When GdCuS2 (No. 14) is calculated with HSE12s, the calculated band gap E_g is 2.0 eV.

We ran PBEsol+DMFT on CrCoGe (Cmcm) and found that its calculated band gap E_g is 0.0 eV.

When Sc8AlIn3Se4 (No. 166) is calculated with PBEsol, the calculated band gap E_g is 0.0 eV.

As measured, bulk CuInS2 (I-42d) has a band gap of 1.53 eV (bulk). We ran HISS on the (010) surface of CuInS2 (Pna21) (15.5 Å film) and found that its calculated band gap E_g is 2.2 eV.

We ran HSE06 on a film with its surfaces parallel to the (10-10) planes of FeCo4Pt (about 10 Å thick) and found that its calculated band gap E_g is 0.0 eV.

When the (100) face of YAuO (No. 129) (9.5 Å film) is calculated with PBEsol (remark: doubtful: the gap is so narrow that the bands may be crossed or inverted), the calculated band gap E_g is 0.1 eV.

We ran HSE06 on the (10-10) surface of BaPd2Au (R-3m) (5.3 Å film) and found that its calculated band gap E_g is 0.0 eV.

When W4Mo4CoNi (No. 1) is calculated with PBEsol, the calculated band gap E_g is 0.0 eV.

We ran HSE06 on the (010) face of CsZnInP2 (No. 12) (8.3 Å film) and found that its calculated band gap E_g is 1.3 eV.

We ran mBEEF on the (11-20) face of CdGeTeO6 (No. 149) (7.6 Å film) and found that its calculated band gap E_g is 1.1 eV.

When a (100) film of YAu (about 11 Å thick, with Co for the outermost Au) is calculated with LDA, the calculated band gap E_g is 0.0 eV.

When Sc4Tl3InSe8 (No. 166) is calculated with GW (G₀W₀@r²SCAN), the calculated band gap E_g is 1.0 eV.

When AlMg2SbO6 (No. 146) is calculated with HSE06, the calculated band gap E_g is 5.2 eV.

We ran HSE06 on the (100) face of PdCu8 (No. 139) (7.6 Å film) and found that its calculated band gap E_g is 0.0 eV.

When YNbIr2Sb2 (No. 31) is calculated with HSE06, the calculated band gap E_g is 1.2 eV.

We ran HSE06 on the (110) face of Au3Ag2 (No. 83) (9.0 Å film) and found that its calculated band gap E_g is 0.0 eV.

We ran PBEsol on K2Rb2CdP2 (R3m) and found that its calculated band gap E_g is 0.8 eV.

When the (11-20) face of CuGePS (No. 160) (3.7 Å film) is calculated with r2SCAN, the calculated band gap E_g is 1.4 eV.

When the (100) face of YCoRuGe2 (No. 119) (8.1 Å film) is calculated with HSE06, the calculated band gap E_g is 0.0 eV.

Measurements on bulk Ca2CdAs2 (Cmc21) find a band gap of 1.0 eV (UV/vis absorption). When the (110) face of Ca2CdAs2 (No. 36) (12.4 Å film) is calculated with PBEsol, the calculated band gap E_g is 0.7 eV.

When the (110) face of Cr5Ir (No. 123) (6.0 Å film) is calculated with PBEsol (remark: doubtful), the calculated band gap E_g is 0.0 eV.

When ZrCo2P2 (No. 139) is calculated with HSE06, the calculated band gap E_g is 0.0 eV.

When O3-type sodium titanium disulfide is calculated with HSE06, the calculated band gap E_g is 0.0 eV.

When V4Cr3 (No. 8) is calculated with HSE06, the calculated band gap E_g is 0.0 eV.